First-principles data

Crystal	Space group	System	expt.	Method	Theoretical E$_{g}$ (direct) [eV]
akimotoite (magnesium metasilicate)	R$\bar{3}$	-	MgSiO3 (enstatite, Pbca): band gap = 8.8 eV (300 K, normal-incidence specular reflectance)	WC	6.451
GaAl$_{5}$N$_{6}$	P31m	-	-	DFT-LDA	3.808
ZrO$_{2}$ (zirconium(IV) oxide)	P4$_{2}$/nmc	-	ZrO2 (tetragonal, P42/nmc): smallest direct gap = 5.87 eV (film, nanostructure, 5 nm layers in Al2O3 nanolaminate, Al2O3 absorption subtracted, optical transmission and reflection)	r²SCAN+rVV10	4.673
ordered Ga$_{0.25}$Al$_{0.75}$N	Pmm2	-	Ga0.25Al0.75N (alloy, P63mc): band gap = 5.2 eV (film, doped, 295 K, photoluminescence)	r²SCAN+rVV10	2.847
SiC (carborundum)	Iba2	-	SiC (cubic, F-43m): smallest direct gap = 6.0 eV (300 K)	HSE06 hybrid DFT	2.797
α-gallium mononitride	-	-	band gap = 3.39 eV (bulk)	AM05	1.871
Ga2AlN3	P63mc	-	Ga2AlN3 (alloy, P63mc): band gap = 4.09 eV (film, photoluminescence peak)	HSE06 hybrid DFT	3.586
Li4ScNbN4	P2/m	on the lattice of Li4YNbN4	-	r2SCAN meta-GGA	1.281